{"compound": "sellaite (magnesium difluoride)", "method": "GW (G₀W₀@PBE)", "calculated smallest direct gap [eV]": 11.12, "expt.": "band gap 12.4 eV (reflectance)"}
{"compound": "α-gallia", "method": "PBE+D3(BJ)", "calculated smallest direct gap [eV]": 2.542, "expt.": "smallest direct gap 5.3 eV (α (corundum))"}
{"compound": "2H-SiC", "space_group": "P63mc", "system": "+2.4% uniaxial strain along [1-100], other dimensions held", "method": "HSE06@PBE", "calculated smallest direct gap [eV]": 4.856, "expt.": "unstrained SiC (3C, F-43m): smallest direct gap 6.0 eV (298 K)"}
{"compound": "ordered Hf0.5Zr0.5SiO4", "space_group": "Pmm2", "system": "under 7.5 GPa", "method": "r2SCAN meta-GGA", "calculated smallest direct gap [eV]": 3.253}
{"compound": "antifluorite disodium selenide", "system": "[001] axis strained uniaxially by +2%", "method": "GW (G₀W₀@PBE)", "calculated smallest direct gap [eV]": 3.410}
{"compound": "Zn3SSe2", "space_group": "P3m1", "system": "+0.5% uniaxial strain along [1-100]", "method": "DFT-LDA", "calculated smallest direct gap [eV]": 1.275}
{"compound": "MgZn4O5", "space_group": "R3m", "method": "GGA-PBEsol", "calculated smallest direct gap [eV]": 0.906, "expt.": "Zn0.8Mg0.2O (alloy, Fm-3m): smallest direct gap 4.73 eV (film, abstract says band gap)"}
{"compound": "TiGe3O8", "space_group": "C2/m", "system": "+1% biaxial strain parallel to (010)", "method": "GGA-PBE", "calculated smallest direct gap [eV]": 1.873}
{"compound": "AlGa3O6", "space_group": "Cm", "system": "-1% biaxial strain in the (010) plane", "method": "TPSS", "calculated smallest direct gap [eV]": 2.924, "expt.": "Al0.5Ga1.5O3 (alloy, monoclinic beta, C2/m): band gap 5.15 eV (film, XPS energy loss onset)"}
{"compound": "anatase titanium(IV) oxide", "method": "HSE06 hybrid DFT", "calculated smallest direct gap [eV]": 3.833, "expt.": "smallest direct gap 3.98 eV (anatase, experiment quoted from earlier work)"}
{"compound": "ordered Cd0.2Zn0.8Se", "space_group": "I-4m2", "method": "mBJ", "calculated smallest direct gap [eV]": 2.563, "expt.": "Cd0.2Zn0.8Se (alloy, zincblende, F-43m): band gap 2.37 eV (film, 300 K, spectroscopic ellipsometry)"}
{"compound": "Ge2SbAsTe5", "space_group": "P3m1", "system": "+1% biaxial strain in the (0001) plane, other dimensions held", "method": "PBE0@PBE", "calculated smallest direct gap [eV]": 1.090}
{"compound": "GaB3N2As2", "space_group": "Pmm2", "method": "HSEsol", "calculated smallest direct gap [eV]": 1.882}
{"compound": "Li2N2S3O3", "space_group": "C2", "system": "[100] axis strained uniaxially by +1%", "method": "r2SCAN0+D4", "calculated smallest direct gap [eV]": 2.735}
{"compound": "ScBi2AlO6", "space_group": "R3", "system": "+2% biaxial strain in the (0001) plane", "method": "HSE06 hybrid DFT", "calculated smallest direct gap [eV]": 4.304}
{"compound": "Mg3PAs", "space_group": "Pmm2", "system": "+3% biaxial strain parallel to (001), zero out-of-plane strain", "method": "HSE06@PBE", "calculated smallest direct gap [eV]": 1.703}